Task: estimate the mBJ result for TiSiN2O [Cc].
Answer: harmonic average of the effective mass of holes over crystal directions 2.536 m_e

Q: What does PET-OMat-S (machine-learned potential) give for TiNiGa [P-62m]?
A: The enthalpy of formation is -0.55 eV atom⁻¹.

Q: What does PBEsol give for orthorhombic CdPb3SeTe3 [Pmmm] (-1.2% uniaxial strain along [010])?
A: The distance from lead to the furthest atom in its first coordination sphere is 3.226 Å and the average Poisson strain is 0.093 %.

Q: What does PET-OMAD-S (machine-learned potential) give for trigonal Al6Zr3Hf3C10 [P3m1] (+4.5% biaxial strain in the (11-20) plane)?
A: The V/N is 12.7 Å3/atom.

Q: What does PBEsol give for trigonal Al3CuAg [P3m1] (-1.6% biaxial strain in the (0001) plane)?
A: The strain perpendicular to the (0001) plane is 1.350 %.

Q: What does PBEsol give for rhombohedral AlGaO3 [R-3]?
A: The calculated energy gap is 4.03 eV.
In the lab, AlGaO3 (alloy, R-3c) shows a band gap of 6.45 eV (film, XPS energy-loss onset).

Task: estimate the B3LYP result for rhombohedral AlGaPSb [R3m] (-1% biaxial strain in the (0001) plane).
Answer: calculated lowest direct bandgap 1.433 eV

Task: estimate the PBE+D3 result for trigonal Se [P3221] (-1.2% biaxial strain in the (10-10) plane).
Answer: V/N 25.5 Å3/atom
Experimentally, unstrained Se (P3121) has a volume of 26.10 Å³/atom (diffraction).

Q: What does r2SCAN give for In5GaP6 [P31m]?
A: The speed of sound (shear waves, polycrystal) is 2.815 km s⁻¹ and the Debye temperature (elastic) is 320.4 K.

Q: What does PET-OMAD-S (machine-learned potential) give for orthorhombic TiZr2NbSi8 [Amm2]?
A: The V/N is 15.3 Å3/atom.

Q: What does rev-vdW-DF2 give for PbMgSSe [P-6m2] (on the lattice of PbCdSSe)?
A: The harmonic average of the effective mass of holes over crystal directions is 0.581 m_e.

Task: estimate the PET-OMat-S (machine-learned potential) result for tetragonal V2InAgO6 [P4/mmm].
Answer: wavenumber of the lowest-lying optical phonon at the Brillouin zone centre (negative if imaginary) -167.3 cm⁻¹

Q: What does PBEsol give for cubic NbHf3C4 [Pm-3m]?
A: The wavenumber of the lowest-lying optical phonon at the Brillouin zone centre (negative if imaginary) is 159.9 cm⁻¹.

Q: What does TPSS give for tetragonal ordered Hf0.5Ti0.5O2 [I41md] (+2.25% biaxial strain in the (001) plane, other dimensions held) (remark: doubtful)?
A: The CBM effective mass is 1.44 m_e.

Task: estimate the PBEsol result for orthorhombic zirconium disulphide [Pca21].
Answer: distance from zirconium to the furthest atom in its first coordination sphere 2.677 Å

Q: What does SevenNet-0 (machine-learned potential) give for tetragonal InGe2NbO6 [P4/mmm]?
A: The wavenumber of the lowest-lying optical phonon at the Brillouin zone centre (negative if imaginary) is -351.3 cm⁻¹.

Q: What does r2SCAN give for rock-salt CdTe [Fm-3m] (-0.5% biaxial strain in the (001) plane) (remark: doubtful)?
A: The Fermi-level density of states is 0.401 states/eV per atom.

Q: What does PBEsol give for orthorhombic Co3RuSi8 [Cmmm] (remark: doubtful: it includes the strain energy of another functional's geometry)?
A: The enthalpy of formation is -0.49 eV atom⁻¹.

Task: estimate the PET-MAD-S 1.6 (machine-learned potential) result for ZrSiC2 [R3m] (+1.2% biaxial strain in the (0001) plane).
Answer: V/N 13.6 Å3/atom

Task: estimate the r²SCAN+rVV10 result for cubic tungsten(VI) chloride [Im-3m].
Answer: crystallographic density D_x 2.770 g/cc, mean nearest-neighbor separation 2.289 Å, cell length a 7.804 Å and average distance from the W site to its 6 nearest neighbors 2.289 Å
In experiments on WCl6 (hexagonal), the density is 3.52 g/cm³ (given as specific gravity).

Task: estimate the PBE result for trigonal ordered Sn0.375Ge0.375Si0.25 [P3m1] (+0.5% biaxial strain in the (11-20) plane).
Answer: calculated energy gap 0.00 eV

Task: estimate the MACE-MPA-0 (machine-learned potential) result for trigonal InCuAgCo3 [P3m1] (remark: without LO-TO splitting).
Answer: highest Γ-point phonon frequency 216 cm⁻¹

Q: What does PBEsol give for tetragonal TaZrC2 [P4/mmm] (-0.8% biaxial strain in the (001) plane)?
A: The calculated energy gap is 0.00 eV.

Q: What does LDA give for Ag2YInS4 [I-4] (remark: without LO-TO splitting)?
A: The highest Γ-point phonon frequency is 324 cm⁻¹.